* MoAg (Cmmm), -1% equibiaxial strain in (100): MACE-MPA-0 (machine-learned potential) mean atomic volume 16.5 Å³/atom
* B2 AlPd (Pm-3m), -0.8% uniaxial strain along [110]: PBE mean atomic volume 14.6 Å³/atom
* In2Ga2SeTe3 (Fmm2): PBE mean atomic volume 30.3 Å³/atom
* InAl2P3 (P3m1): revPBE mean atomic volume 23.0 Å³/atom
* AlAs (Pa-3): LAK mean atomic volume 21.9 Å³/atom; vs lab value: AlAs (F-43m): volume = 22.67 Å³/atom (diffraction)
* Ge2Bi2SeTe4 (Cm): PBEsol mean atomic volume 30.5 Å³/atom
* RbAgGeF6 (P3m1): PBE mean atomic volume 17.2 Å³/atom
* beta-silicon nitride, +1.5% equibiaxial strain in (0001): PET-OMat-S (machine-learned potential) mean atomic volume 10.9 Å³/atom; vs lab value: unstrained Si3N4 (P63/m): volume = 10.40 Å³/atom (295 K, diffraction)